Computed values

* body-centered cubic vanadium, uniaxial [111] strain of +1.5%, laterally clamped: MEAM (force field) energy relative to the unstrained structure 2.077 meV/atom, σ (uniaxial, tension positive) 3.145 GPa
* Li2TlAlSe4 (space group I-4), -3% biaxial strain in the (001) plane: PBEsol+D3(BJ) atomic volume 23 Å^3/atom
* PdZr2Sb3 (space group P-4m2), +3% (001) biaxial strain: DFT-r2SCAN lattice parameter along the a axis 4.073 Å, lattice constant c 8.429 Å, theoretical density 7.767 g/cm3, nearest-neighbor distance averaged over all atoms 2.970 Å, minimum first-shell coordination distance d_min of Zr 3.005 Å, maximum distance from Zr to its first-shell neighbors 3.083 Å
* RhCu2Al (space group P4/mmm): DFT-HSE06 calculated bandgap energy 0.0 eV
* CuLaBaO4 (space group I4mm), +1% (001) biaxial strain: MACE-MPA-0 (machine-learned potential) softest optical mode frequency at q = 0 (negative if unstable) 82.36 cm^-1
* Cu2SbTe (space group P-6m2): mBEEF atomic volume 19 Å^3/atom
* Ni6Zr2HfSc3 (space group C2/m), -1% (001) biaxial strain: DFT-PBEsol (remark: without LO-TO splitting) ω_max(Γ) 252 cm^-1
* MnCrCaP2 (space group I-4m2), under biaxial strain of +3% in the (100) plane, other dimensions fixed: PBEsol+DMFT maximum PM-phase persistent d-shell moment 1.690 μ_B, largest instantaneous d-electron local moment 2.453 μ_B
* AlAsSiSe (space group P3m1): SCAN+rVV10 formation energy from the elements -0.4 eV per atom
* KTlS (space group P3m1): SCAN+rVV10 electron effective mass 0.29 m₀
* Mg2HgZnS4 (space group P-4m2): DFT-r2SCAN formation energy from the elements -1.1 eV per atom
* PtPdBr6 (space group R-3): DFT-PBEsol (remark: doubtful: a missing or small moment may come from starting with too little spin, or none; without LO-TO splitting) ω_max(Γ) 208 cm^-1
* Mg2Zn3O5 (space group R3m): DFT-r2SCAN calculated bandgap energy 1.9 eV [expt.: Zn0.6Mg0.4O (alloy, wurtzite, P63mc): optical gap = 4.35 eV (film, 298 K, direct-gap plot, excitonic edge, barrier layer, optical transmittance)]
* VNO5 (space group P4/nmm): rVV10 harmonic mean of the directional hole effective masses 1.994 m₀, shear modulus (VRH average) 40.41 GPa, modulus of elasticity (Hill average) 105.0 GPa, C11 280.4 GPa, C12 141.0 GPa
* Mg2SeS (space group P-4m2), (2,2) superlattice: LAK atomic volume 25 Å^3/atom
* In3AlAs2Bi2 (space group Fmm2): DFT-HSE06 (remark: doubtful: it includes the strain energy of another functional's geometry) formation energy from the elements -0.2 eV per atom
* TiAgB (space group Cmcm): PBEsol+DMFT maximum PM-phase persistent d-shell moment 0.116 μ_B, largest instantaneous d-electron local moment 1.592 μ_B, mass enhancement m*/m 1.121
* Zr3Ge3N8 (space group R-3m): DFT-r2SCAN atomic volume 12 Å^3/atom
* InYH6 (space group R-3m): PET-MAD-S 1.6 (machine-learned potential) atomic volume 9 Å^3/atom
* TaLaN2S (space group P4mm): DFT-PBEsol (remark: doubtful) average high-frequency dielectric constant 9.816, direction-averaged lattice contribution to the thermal conductivity at 300 K 17.02 W/(m K), κ_L perpendicular to c at 300 K 21.59 W/(m K), c-axis κ_lat at 300 K 7.893 W/(m K), average lattice thermal conductivity of the isotopically pure crystal at 300 K 17.05 W/(m K), n_∞ (orientational average) 3.133
* Cu3BaO4 (space group Cmmm): MACE-MPA-0 (machine-learned potential) atomic volume 16 Å^3/atom [expt.: volume = 14.80 Å³/atom (diffraction)]
* PdCaO3 (space group P6_3mc): SevenNet-0 (machine-learned potential) (remark: without LO-TO splitting) ω_max(Γ) 656 cm^-1
* NiRuSc2 (space group P4/mmm): PET-OMAD-S (machine-learned potential) atomic volume 16 Å^3/atom
* HfBa2OS3 (space group Immm): DFT-HSE06 formation energy from the elements -2.5 eV per atom